| formula | symmetry | theory | remark | result | experimental value |
|---|---|---|---|---|---|
| Nb2CAs MAX phase | P63/mmc | r²SCAN+D4 | without LO-TO splitting | ω_max(Γ) 604 cm^-1 | - |
| Zn2In2S5 | R3m, No. 160 | HSEsol | - | a 3.856 Å; length of lattice vector c 45.089 Å | a = 3.85, c = 46.27 Å (IIIa, 300 K) |
| alpha-Sn | Fd-3m | OFR2 | - | G (polycrystalline average) 24.4 GPa; Young's modulus (isotropic average) 57.7 GPa; isotropic transverse contraction ratio 0.184; elastic tensor component C11 52.7 GPa; elastic tensor component C12 19.3 GPa; elastic tensor component C13 19.3 GPa | C11 = 69 GPa (cubic, single crystal), C12 = 33 GPa (inelastic neutron scattering data); Sn (I41/amd): shear modulus = 18 GPa (cast), Young's modulus = 45 GPa (approximate), Poisson's ratio = 0.33 (293 K, annealed) |
| marcasite-type RuAs2 | Pnnm | rVV10 | - | volume per atom 18 A^3/atom | volume = 16.61 Å³/atom (diffraction) |
| orthorhombic CaZrO3 | Pnma | HSE | - | elastic tensor component C33 275 GPa; elastic tensor component C44 86.8 GPa; elastic tensor component C66 97.4 GPa | - |
| Rb2ZrF6 | P-3m1 | optB86b-vdW | - | enthalpy of formation -3.6 eV atom⁻¹ | - |
| NaInO2 | R-3m | r²SCAN | - | computed minimum direct band gap 2.80 eV | optical gap = 3.85 eV (from a Tauc plot, at an unstated temperature, by diffuse reflectance, on a powder) |
| A15 Nb3Pb | Pm-3n | BLYP | - | a 5.452 Å | a = 5.333 Å (diffraction) |
| gray As | R-3m, No. 166 | revPBE | it relaxed far from the starting structure | computed minimum direct band gap 1.89 eV | As (orthorhombic, Cmce): band gap = 0.3 eV (approximate, electrical gap, conductivity vs temperature) |
| CsCuS6 | P-1, No. 2 | HSEsol | - | enthalpy of formation -0.4 eV atom⁻¹ | - |
| NiSO4 | Cmcm | r²SCAN | - | crystal cohesive energy 4.54 eV atom⁻¹ | - |
| CsLaP4O12 | P2_1, No. 4 | vdW-DF-cx | - | volume per atom 16 A^3/atom | volume = 16.23 Å³/atom (293 K, diffraction) |
| wulfenite (PbMoO4) | I4_1/a, No. 88 | r²SCAN | - | a 5.458 Å; length of lattice vector c 12.068 Å | a = 5.434, c = 12.107 Å (diffraction) |
| zircon-type YAsO4 | - | RPBE | - | enthalpy of formation -2.2 eV atom⁻¹ | - |
| orthorhombic WTe2 | - | revPBE | it relaxed far from the starting structure | enthalpy of formation -0.1 eV atom⁻¹ | formation enthalpy = -0.131 eV/atom (single crystal, 298.15 K, fluorine combustion calorimetry) |
| BiCdO2Cl | P2_1/m, No. 11 | HSE | - | computed minimum direct band gap 4.30 eV | - |
| HfRh | Pm-3m, No. 221 | r²SCAN | - | enthalpy of formation -0.9 eV atom⁻¹ | formation enthalpy = -191.6 kJ/mol (experimental value quoted from Topor and Kleppa) |
| D03 Fe3Si | - | r²SCAN+D3 | - | net magnetization 1.6 μ_B/atom | saturation moment per atom = 1.27 μB (D0_3, 6.5 K, bulk, prepared at 800 C) |
| orthorhombic Cr7C3 | - | r²SCAN+D4 | - | a 4.482 Å; lattice parameter b 6.923 Å; length of lattice vector c 11.927 Å | a = 4.526, b = 7.01, c = 12.142 Å (diffraction, on the paper's own axes) |
| Ni3TeO6 | R3, No. 146 | r²SCANh | - | a 5.091 Å; length of lattice vector c 13.743 Å | a = 5.109, c = 13.767 Å (292 K, X-ray diffraction) |
| wurtzite CuH | - | optB88-vdW | - | computed electronic band gap 0.6 eV | - |
| L12 YPt3 | Pm-3m | r²SCAN+D3 | - | a 4.075 Å | a = 4.075 Å (ordered Cu3Au type) |
| Sr2Si5N8 | Pmn2_1, No. 31 | HSEsol | - | computed electronic band gap 4.4 eV | optical gap = 4.4 eV (approximate, reflection spectrum) |
| stage-1 RbC8 | - | HSEsol | - | volume per atom 13 A^3/atom | - |